{"compound": "Ga2AlP2Sb", "space_group": "I-4m2", "method": "DFT-PBEsol", "formation energy [eV/atom]": -0.30}
{"compound": "trigonal Al1 Ga2 P3", "space_group": "#156", "method": "DFT-PBE", "formation energy [eV/atom]": -0.49}
{"compound": "trigonal C3 Ti2 Zr1", "space_group": "#164", "method": "DFT-r2SCAN", "N(E) within ~0.2 eV of EF [states/eV per atom]": 0.133, "direction-averaged Drude plasma frequency [eV]": 3.678, "intraband plasma energy for polarisation parallel to the basal plane [eV]": 3.622, "bare c-axis plasma frequency ωp,c [eV]": 3.788, "direction-averaged ρλ [10⁻¹⁶ Ω m²]": 24.93, "ρλ perpendicular to the c-axis [10⁻¹⁶ Ω m²]": 26.13}
{"compound": "rhombohedral magnesium germanium nitride", "space_group": "#160", "system": "-1.5% biaxial strain in the (0001) plane", "method": "DFT-PBEsol", "bulk modulus B [GPa]": 153}
{"compound": "tetragonal Ru2 Ti1", "space_group": "#140", "method": "DFT-PBEsol", "ρ [g/cm^3]": 9.547, "average nearest-neighbour interatomic distance [Å]": 2.516, "unit-cell edge length a [Å]": 5.778, "length of lattice vector c [Å]": 5.210, "average distance from the Ru site to its 5 nearest neighbors [Å]": 2.539}
{"compound": "Heusler LiNi2Ge", "space_group": "Fm-3m", "method": "DFT-PBEsol", "C44 [GPa]": 112.6, "VRH Poisson's ratio": 0.359}
{"compound": "LaPb3", "space_group": "Pm-3m", "system": "at 8 GPa", "method": "r2SCAN+D3(BJ)", "atomic volume [Å^3/atom]": 26.4, "observed": "LaPb3 (Pm-3m) at ambient pressure: volume = 30.16 Å³/atom (diffraction)"}
{"compound": "hexagonal lanthanum oxysulfide", "system": "+3% biaxial strain in the (0001) plane", "method": "DFT-PBEsol", "mh* (harmonic average over directions) [m₀]": 2.002, "E_strained − E_unstrained [meV/atom]": 18.29, "direction-averaged in-plane stress σip (positive for tension) [GPa]": 4.898}
{"compound": "zinc blende cadmium selenide", "method": "PET-OMAD-S (machine-learned potential)", "average lattice thermal conductivity at room temperature [W m⁻¹ K⁻¹]": 9.108, "directionally averaged lattice thermal conductivity at room temperature without isotope scattering [W m⁻¹ K⁻¹]": 9.421, "observed": "CdSe (hexagonal, P63mc): thermal conductivity = 0.09 W/(cm K)"}
{"compound": "hexagonal beryllium", "space_group": "#194", "system": "at 10 GPa", "method": "DFT-PBEsol", "c-axis resistivity–mean free path product [10⁻¹⁶ Ω m²]": 25.12}
{"compound": "LaZn5", "space_group": "P6/mmm", "method": "DFT-PBEsol", "N(E) within ~0.2 eV of EF [states/eV per atom]": 0.404}
{"compound": "hexagonal As1 Ba1 Li1", "space_group": "#187", "system": "at 1 GPa", "method": "DFT (LDA)", "effective mass of electrons [m₀]": 0.12}
{"compound": "tetragonal B1 In1 N2", "space_group": "#115", "method": "DFT (LDA)", "mh* (harmonic average over directions) [m₀]": 0.332, "isotropic shear modulus μ (Hill approximation) [GPa]": 120.9, "aggregate Young's modulus Y (VRH) [GPa]": 309.3, "C11 [GPa]": 422.1, "C12 [GPa]": 78.00}
{"compound": "cubic Ru1 Si1 W1", "space_group": "#216", "method": "DFT (LDA)", "bulk modulus B [GPa]": 252}
{"compound": "Ga2AlN3", "space_group": "Imm2", "method": "DFT-PBEsol", "remark": "without LO-TO splitting", "highest Γ-point phonon frequency [cm⁻¹]": 700}
{"compound": "rock-salt CaTe", "space_group": "Fm-3m", "method": "DFT-PBEsol", "theoretical smallest valence-to-conduction band gap at the same k-point [eV]": 2.451}
{"compound": "rhombohedral barium titanate", "space_group": "#160", "system": "+3% uniaxial strain along [0001]", "method": "DFT-PBE", "atomic volume [Å^3/atom]": 13.8, "observed": "unstrained BaTiO3 (R3m): volume = 12.84 Å³/atom (diffraction)"}
{"compound": "Sr2PI", "space_group": "R-3m", "method": "PET-OMAD-S (machine-learned potential)", "formation energy [eV/atom]": -1.51}
{"compound": "tetragonal Mg2 Te3 Zn1", "space_group": "#119", "method": "DFT-PBEsol", "remark": "doubtful", "length of lattice vector c [Å]": 19.09}
{"compound": "wurtzite ZnS", "space_group": "P63mc", "system": "+0.5% uniaxial strain along [0001]", "method": "PBEsol on HSE06 bands + spin-orbit coupling", "directionally averaged electron mobility at room temperature [cm²/(V s)]": 457.1, "electron mobility along the stress direction at room temperature [cm²/(V s)]": 478.1, "μn (⊥ stress, avg., 300 K) [cm²/(V s)]": 446.5, "one-third of the trace of the hole mobility tensor at room temperature [cm²/(V s)]": 41.22, "300 K mobility of holes in the loading direction [cm²/(V s)]": 30.06, "average μh normal to the stress axis at room temperature [cm²/(V s)]": 46.80, "observed": "unstrained ZnS (phase not stated): electron mobility = 165 cm²/(V s) (300 K, drift mobility), hole mobility = 10 cm²/(V s) (300 K, high-purity)"}
{"compound": "rock salt zirconium carbide", "system": "at 1.5 GPa", "method": "DFT (LDA)", "N(E) within ~0.2 eV of EF [states/eV per atom]": 0.151, "avg. Fermi velocity vF [10⁵ m/s]": 5.662}
{"compound": "orthorhombic C3 Ta2 Zr1", "space_group": "#71", "method": "PET-OMAD-S (machine-learned potential)", "isotropic shear modulus μ (Hill approximation) [GPa]": 154.9, "aggregate Young's modulus Y (VRH) [GPa]": 391.6, "VRH Poisson's ratio": 0.264, "polycrystalline longitudinal sound velocity [km s⁻¹]": 6.388, "transverse elastic wave velocity in the polycrystal [km s⁻¹]": 3.616, "Debye temperature from elastic constants [K]": 531.5}
{"compound": "trigonal C1 N2 Nb1 Ta2", "space_group": "#156", "method": "DFT-PBEsol", "bulk modulus B [GPa]": 333}
{"compound": "β-cristobalite silica", "space_group": "#122", "system": "+1% uniaxial strain along [001]", "method": "DFT-PBEsol", "minimum optical phonon frequency ω_min at the Γ point (imaginary modes negative) [cm⁻¹]": 126.7}
{"compound": "tetragonal Mg1 O2 Zn1", "space_group": "#123", "system": "+2.4% biaxial strain in the (110) plane", "method": "WC", "atomic volume [Å^3/atom]": 9.9}
{"compound": "OsAl", "space_group": "Pm-3m", "method": "rSCAN", "atomic volume [Å^3/atom]": 13.5}
{"compound": "wurtzite zinc oxide", "system": "+1.5% uniaxial strain along [0001]", "method": "Tersoff (force field)", "minimum optical phonon frequency ω_min at the Γ point (imaginary modes negative) [cm⁻¹]": 64.51}
{"compound": "CaMg2Sb2", "space_group": "C2/m", "method": "PET-OMAD-S (machine-learned potential)", "bulk modulus B [GPa]": 40}
{"compound": "hexagonal sodium antimonide", "space_group": "#194", "method": "DFT-PBE", "effective mass of electrons [m₀]": 0.06}
{"compound": "CaCAs2", "space_group": "R-3m", "method": "DFT (LDA)", "remark": "without LO-TO splitting", "highest Γ-point phonon frequency [cm⁻¹]": 1107}
{"compound": "rutile-type ruthenium dioxide", "system": "+1% uniaxial strain along [001], other dimensions held", "method": "GFN1-xTB (tight binding)", "E_strained − E_unstrained [meV/atom]": 1.019, "uniaxial stress (tension positive) [GPa]": 3.193}
{"compound": "trigonal In1 N2 Sc1", "space_group": "#156", "system": "+3.6% biaxial strain in the (0001) plane", "method": "DFT-HSE06", "theoretical smallest valence-to-conduction band gap at the same k-point [eV]": 1.906}